Calculated properties

We ran PET-MAD-S 1.6 (machine-learned potential) on BaZn₂InSn in I4̄m2 and found that its G_VRH is 30.14 GPa, its Hill-averaged Young's modulus is 73.85 GPa, its elastic tensor component C11 is 71.49 GPa, its elastic tensor component C12 is 26.68 GPa, its elastic tensor component C13 is 31.74 GPa and its elastic tensor component C33 is 81.22 GPa.
When Ga₂AlN₂P in Cm is calculated with DFT-PBEsol, the volume per atom is 13.6 A^3/atom.
When Cs2MgC2O6 in R-3m is calculated with DFT-PBEsol (remark: doubtful: it relaxed to a cell whose proportions differ from the given one's by over 8%), the lowest zone-centre optic mode frequency (negative when imaginary) is 49.52 cm⁻¹, the average high-frequency dielectric constant is 2.759, the n_avg (long-wavelength limit, mean over directions) is 1.661 and the birefringence Δn (n_e − n_o) is -0.161.
When YAlO₃ (yttrium orthoaluminate) in P2₁/m is calculated with DFT-r2SCAN, the heat of formation is -3.63 eV per atom. When YAlO3 (perovskite, Pnma) is measured, the formation enthalpy is -1813.4 kJ/mol (298 K).
We ran BEEF-vdW on Ca₂ScWO₆ in C2/m and found that its calculated energy gap is 0.00 eV.
When Mg₂Ge₄S₃Se₃ in Cm is calculated with DFT-PBEsol, the conduction-band effective mass is 0.20 mₑ.
We ran DFT-r2SCAN on BeZn3Te2S2 in C2 and found that its average distance between Te and its 4 nearest neighbours is 2.582 angstrom and its average distance between S and its 4 nearest neighbours is 2.307 angstrom.
We ran vdW-DF-cx on LuAu₄ in I4/mmm and found that its heat of formation is -0.44 eV per atom.
We ran DFT-HSE06 on RbNa₂TeF in P4/mmm and found that its calculated minimum direct band gap is 2.346 eV.
When BeO (beryllium oxide) in P6₃/m (external pressure of 1.5 GPa) is calculated with PET-OMat-S+D3(BJ) (machine-learned potential), the volume per atom is 8.1 A^3/atom. Measurements on BeO (P63mc) at ambient pressure find a volume of 6.90 Å³/atom (diffraction).
When CdPbPAs in I2₁2₁2₁ is calculated with DFT (LDA), the heat of formation is 0.10 eV per atom.
When Zn₅S₂Se₂Te in R3m is calculated with DFT (LDA), the calculated minimum direct band gap is 0.251 eV.
We ran rVV10 on ZrAg₂ in I4/mmm and found that its heat of formation is -0.06 eV per atom.
When Rb₃Cr₃Se₂S₄ in P1 is calculated with HISS, the maximum spin magnetic moment on a single atom is 3.117 Bohr magnetons and the ΔH_mix relative to RbCrSe₂ (R3m) and RbCrS₂ (R3m) is 10.03 meV per atom.
When SrAg₂GaGe in I4mm is calculated with DFT-PBEsol (remark: without LO-TO splitting), the highest optical phonon frequency at Γ is 212 cm⁻¹.
When TiAl3-type NbGa₃ (+1.6% [001] uniaxial strain) is calculated with DFT-r2SCAN, the lattice parameter a is 3.783 angstrom, the unit-cell edge length c is 8.860 angstrom, the ρ is 7.913 g cm⁻³, the average nearest-neighbor distance is 2.675 angstrom, the shortest Ga nearest-neighbour distance is 2.675 angstrom and the longest Ga–neighbour distance in the first coordination sphere is 2.913 angstrom. When unstrained NbGa3 (D022, I4/mmm) is measured, a = 3.78, c = 8.71 Å.
We ran r2SCAN+SOC on Cd₂Hg₄STe₅ in P3m1 (+1.5% [11̄00] uniaxial strain) and found that its strain energy per atom is 0.866 meV per atom and its uniaxial stress (+ tensile, − compressive) is 0.555 GPa.
We ran DFT-r2SCAN on RuPSe in P2₁/c (+1.5% (001) biaxial strain) and found that its strain energy per atom is 8.952 meV per atom and its mean in-plane stress σ_∥ (positive = tensile) is 5.653 GPa.
We ran DFT-PBEsol on As₂Se₅ (arsenic pentaselenide) in Fdd2 (remark: doubtful) and found that its conduction-band effective mass is 1.15 mₑ.
When CuAgZnSiSe4 in I-4 is calculated with MS2, the calculated energy gap is 0.62 eV.
We ran DFT-PBEsol on CsCl-type PdCu (-1.5% biaxial strain in (111), no Poisson relaxation) and found that its D(E) averaged from about 0.2 eV below to about 0.2 eV above E_F is 0.952 states/eV per atom, its Fermi velocity averaged over the Fermi surface is 3.209 10⁵ m/s, its strain energy per atom is 8.446 meV per atom and its mean in-plane stress σ_∥ (positive = tensile) is -7.241 GPa.
We ran DFT-r2SCAN on Heusler MnCo₂Ge (-0.8% [111] uniaxial strain) and found that its total magnetic moment per atom is 1.25 Bohr magnetons per atom. Measurements on unstrained MnCo2Ge (Fm-3m) find a saturation moment per atom of 1.27 μB (magnetisation measurement).
When ordered Mg₀.₅Hg₀.₅Se in P3m1 is calculated with DFT-r2SCAN, the heat of formation is -0.85 eV per atom.
When Li7Zn in Fm-3m is calculated with DFT-PBEsol, the calculated energy gap is 0.00 eV.
When Sn₃SeTe₂ in C2/m is calculated with r2SCAN+SOC, the volume per atom is 30.5 A^3/atom.
When Ge₂HfN₄ in R3m is calculated with PET-MAD-S 1.6 (machine-learned potential), the heat of formation is -0.55 eV per atom.
We ran DFT-r2SCAN on Mo₂RhNi in Pmmm and found that its D(E) averaged from about 0.2 eV below to about 0.2 eV above E_F is 0.760 states/eV per atom, its Fermi velocity averaged over the Fermi surface is 3.586 10⁵ m/s, its isotropically averaged Drude plasma energy is 5.361 eV and its ρ_0λ averaged over transport directions is 9.306 10⁻¹⁶ Ω m².
We ran DFT (LDA) on Cs₂Ge₂BrCl₅ in Cm (remark: doubtful: it includes the strain energy of another functional's geometry) and found that its heat of formation is -1.43 eV per atom.
When ScHf₂Pt₃ in P4/mmm is calculated with PET-OMAD-S (machine-learned potential), the heat of formation is -1.04 eV per atom.
When TaPd₂ in Immm (-2.25% [001] uniaxial strain) is calculated with DFT-HSE06 (remark: without LO-TO splitting), the highest optical phonon frequency at Γ is 220 cm⁻¹.
We ran PET-OMAD-S (machine-learned potential) on NbWMo₂ in P4/mmm (remark: without LO-TO splitting) and found that its highest optical phonon frequency at Γ is 267 cm⁻¹.
We ran PET-OMat-S (machine-learned potential) on BeGeAs2 in I-42d and found that its ω_max(Γ) of the simulation cell is 542.5 cm⁻¹.